Calculated properties

With DFT-r2SCAN, we obtain for beta-Li2TiO3 (C2/c) a density of 3.46 g/cm³, an energy above competing phases of -56 meV/atom and a cohesive energy of 5.60 eV/atom. Measurements on Li2TiO3 (C2/c) find a density of 3.413 g/cm³ (β, ceramic, biphasic sample, nominal 20 mol% Li2TiO3 in Li4SiO4, XRD Rietveld refinement).
With rev-vdW-DF2, we obtain for BiSiS3 (R-3) a net magnetic moment of 0.0 μB per atom.
With G0W0 from r²SCAN (with r²SCAN's spin-orbit coupling added), we obtain for CaTe (F-43m, No. 216) a theoretical least direct gap by G0W0 with spin-orbit coupling of 4.51 eV and a theoretical excess of the least direct gap over the band gap by G0W0 with spin-orbit coupling of 0.00 eV.
With r²SCAN+rVV10, we obtain for La3ZrSb5 (P63/mcm) a density of 7.22 g/cm³, an energy above competing phases of -14 meV/atom, a cohesive energy of 4.85 eV/atom and a states at Fermi level of 0.35 per eV per atom.
With r²SCAN+U, we obtain for Y7HfGeW7O32 (P1) (remark: the magnetic order is undecided) a net magnetic moment of 0.1 μB per atom.
With DFT-r2SCAN, we obtain for Co2Ni3Sb (P63/m, No. 176) a bulk modulus of 109 GPa.
Calculations on the (212) facet of BiZn2O2(PO4) (Pnma, No. 62) with DFT-r2SCAN yield a surface energy of 0.7 J/m².
Calculations on the (21-31) facet of LaSi2 (P6/mmm, No. 191) with r²SCAN+rVV10 yield a work function of 3.6 eV.
With HSE06 with spin-orbit coupling, we obtain for ordered InAs0.875P0.125 (F-43m, No. 216) a narrowing of HSE06's band gap by spin-orbit coupling of 0.12 eV.
With r²SCANh, we obtain for rock-salt ZnO a volume of 10 Å³ per atom. As measured, ZnO (P63mc) has a volume of 11.90 Å³/atom (298 K, diffraction).
Calculations on Na2AgSbS4 (I-4) with r²SCAN+rVV10 yield a formation energy of -0.7 eV per atom.
Calculations on Na4Mg4RhBi3 (C2/m, No. 12) with DFT-r2SCAN yield a shear modulus of 15 GPa and a Young's modulus of 38 GPa.